DFT-PBEsol predicts that MgPd3Cu2 (P-3m1) (remark: without LO-TO splitting) has a highest-frequency Γ mode without LO–TO splitting of 311 cm⁻¹.
DFT-HSE06 predicts that a neutral missing Ga atom in tetragonal Ga2ScY2 (P4/mbm) (30-site supercell) has a near-Fermi-level density of states (DOS, window half-width ≈ 0.4 eV) of 0.552 states/eV per atom.
DFT-PBEsol predicts that S-site Bi (site 3 of 3) in orthorhombic CZTS (Pmn2_1) (1/16 substitution) (remark: doubtful: the moment doesn't fit the electron count, so bands are partly filled on this k-mesh) has a total magnetic moment per cell of 0.877 μ_B and a maximum local spin moment of 0.143 μ_B.
GAM gives ZrW2MoS8 (Pmm2) an optical reflectivity at a wavelength of 589 nm of 34.18 %, a refractive index n (λ = 589 nm) of 3.685, an imaginary refractive index (589 nm) of 0.669, a refractive index n (λ = 193 nm) of 1.992 and an imaginary refractive index (193 nm) of 2.225.
HISS+SOC gives orthorhombic AgCs2NbS4(010) (Fddd) (slab thickness = 10.6 Å) an IP of 5.60 eV.
DFT-HSE06 gives Cu-site Co (site 1 of 2) in orthorhombic Y-124 (Cmmm) (with 25% cobalt) a spin polarization near the Fermi level of 25.17 %.
DFT-HSE06 predicts that tetragonal AuGaMg2Se4(100) (I-42m) (slab thickness = 14.8 Å) has an electron affinity of 4.61 eV.
SOGGA predicts that Ba-site Y in cubic BaFeO3 (Pm-3m) (1/7 substitution) has a near-Fermi-level density of states (DOS, window half-width ≈ 0.4 eV) of 0.292 states/eV per atom, a spin polarization near the Fermi level of -35.79 %, a total magnetic moment per cell of 23.88 μ_B and a maximum local spin moment of 2.801 μ_B.
DFT-PBEsol gives Ir6Fe3Ni5 (Amm2) a near-Fermi-level density of states (DOS, window half-width ≈ 0.4 eV) of 1.152 states/eV per atom, a spin polarization near the Fermi level of -1.24 %, a Voigt–Reuss–Hill shear modulus of 140.7 GPa, an E_Hill of 358.5 GPa, a maximum local spin moment of 2.684 μ_B and an excess enthalpy over a mechanical mixture of I4/mmm Ir3Ni4 and I4/mmm Ir3Fe4 of -41.08 meV/atom.
Experiment gives undoped SiO2 (quartz, P3121) a band gap of 9.0 eV (approximate). DFT-HSE06 gives Si-site Se in alpha-quartz silica (P3_221) (1/9 substitution) a theoretical largest spacing between adjacent energy levels near the Fermi level of 5.549 eV and a theoretical electronic gap between occupied and empty levels of 5.549 eV.
DFT-HSE06 predicts that tetragonal Mo4NiTa5(110) (P4/mmm) (slab thickness = 9.0 Å) has a near-Fermi-level density of states (DOS, window half-width ≈ 0.2 eV) of 0.548 states/eV per atom.
In experiments on In0.75Ga0.25As (alloy, F-43m), the band gap is 0.57 eV (12 K, band-to-band photoluminescence peak). r2SCAN0 gives tetragonal ordered In0.75Ga0.25As (P-4m2) a theoretical largest spacing between adjacent energy levels near the Fermi level of 1.279 eV and a theoretical electronic gap between occupied and empty levels of 1.279 eV.
DFT-PBEsol predicts that Pt4Ni3Ga (I4/mmm) has a magnetic moment per atom of 0.30 μ_B/atom.
optPBE-vdW predicts that trigonal CdGa2Pd2 (P-3m1) has a near-Fermi-level density of states (DOS, window half-width ≈ 0.4 eV) of 0.409 states/eV per atom.
DFT (LDA) predicts that a free-standing 2D crystal of trigonal silicon telluride (P-31m) (3 layers thick) has a work function φ of 4.84 eV.
DFT-r2SCAN predicts that triclinic Ag2Au8Cr(100) (P-1) (slab thickness = 9.8 Å) (remark: not the ground state) has a work function φ of 4.85 eV.